Sr5Mo2N7 (P-1): theory against experiment

Volume: calculated: hybrid DFT (HSE06) 17.81 Å³/atom; r2SCAN+rVV10 17.56 Å³/atom; DFT (r2SCAN) 17.84 Å³/atom | experiment: 17.53 Å³/atom (diffraction)